First-principles data

SCAN gives AlIn7P8 (#111) a hole mass (harmonic mean over directions) of 0.198 m_e.
r2SCAN+rVV10 gives WMoS2Se2 (#187) (+1.5% biaxial strain in the (0001) plane) a hole mass (harmonic mean over directions) of 0.657 m_e.
LDA predicts that Mo4SSe7 (#8) (-0.8% uniaxial strain along [010]) has a hole mass (harmonic mean over directions) of 0.869 m_e.
MS2 gives SnSiO4 (#186) (remark: doubtful) a hole mass (harmonic mean over directions) of 2.788 m_e.
PBEsol predicts that NbTaNaKO6 (#47) (-0.8% biaxial strain in the (100) plane) (remark: doubtful) has a hole mass (harmonic mean over directions) of 1.508 m_e.
WC predicts that ZnCdMgS3 (#156) has a hole mass (harmonic mean over directions) of 0.446 m_e.
In experiments on WSe2 (1H monolayer, P63/mmc), the hole mass is 0.4 m_e (monolayer, doped, scanning SET compressibility). GLLB-SC gives 2H-WSe2 a hole mass (harmonic mean over directions) of 0.861 m_e.
PBE gives rock-salt CaSe (Fm-3m) (+1.5% uniaxial strain along [110], other dimensions held) a hole mass (harmonic mean over directions) of 0.410 m_e, an energy relative to the unstrained cell of 1.316 meV/atom and a uniaxial stress, positive in tension of 1.273 GPa.
PBEsol predicts that Ca4HfN4 (P-1) (-1% biaxial strain in the (100) plane) (remark: doubtful) has a hole mass (harmonic mean over directions) of 2.010 m_e.
r2SCAN+rVV10+SOC gives TlAsF6 (#148) a hole mass (harmonic mean over directions) of 3.784 m_e.
GLLB-SC predicts that Cd3Mg5S8 (#81) has a hole mass (harmonic mean over directions) of 0.693 m_e.
PBE predicts that monoclinic ZrLi2O3 (#15) (+1% biaxial strain in the (001) plane, other dimensions held) (remark: doubtful) has a hole mass (harmonic mean over directions) of 1.513 m_e.
PBE predicts that Cd3STe2 (#8) (+2.4% biaxial strain in the (001) plane, other dimensions held) (remark: doubtful: the gap is so narrow that the bands may be inverted) has a hole mass (harmonic mean over directions) of 0.123 m_e.
Experiment gives ZnO (wurtzite, P63mc) a hole mass of 0.59 m_e (single value). PBE gives rock-salt ZnO (remark: doubtful) a hole mass (harmonic mean over directions) of 0.795 m_e.
r2SCAN predicts that SnTi2Pb3O9 (#123) (at 6 GPa) (remark: doubtful) has a hole mass (harmonic mean over directions) of 0.489 m_e.
PBE predicts that HfZrMg2O6 (#123) (remark: doubtful) has a hole mass (harmonic mean over directions) of 1.861 m_e.
PW91 predicts that Zn2SSe (P3m1) (-1% biaxial strain in the (0001) plane) has a hole mass (harmonic mean over directions) of 0.347 m_e.
PBE predicts that LuLaO3 (#12) (+1.5% uniaxial strain along [010], other dimensions held) (remark: doubtful) has a hole mass (harmonic mean over directions) of 2.442 m_e.
PBEsol predicts that AlInGa2O6 (P-3m1) (-0.75% biaxial strain in the (10-10) plane) (remark: doubtful) has a hole mass (harmonic mean over directions) of 1.738 m_e.
PBEsol predicts that WCdSr2O6 (#44) (remark: doubtful) has a hole mass (harmonic mean over directions) of 0.702 m_e.
r2SCAN predicts that Zn3Cd4MgO8 (#6) (+2.4% uniaxial strain along [001], other dimensions held) has a hole mass (harmonic mean over directions) of 0.446 m_e, an energy relative to the unstrained cell of 3.941 meV/atom and a uniaxial stress, positive in tension of 3.933 GPa.
rev-vdW-DF2 predicts that MgGe2Sn3O6 (#99) (on the lattice of MgCd2Sn3O6) has a hole mass (harmonic mean over directions) of 1.938 m_e.
PBEsol predicts that TiSiO4 (Cc) (remark: doubtful) has a hole mass (harmonic mean over directions) of 1.631 m_e.
PBE gives LuYSe2F2 (#166) (+1.6% biaxial strain in the (0001) plane, other dimensions held) a hole mass (harmonic mean over directions) of 0.430 m_e, an energy relative to the unstrained cell of 5.320 meV/atom and a mean in-plane stress, positive in tension of 2.455 GPa.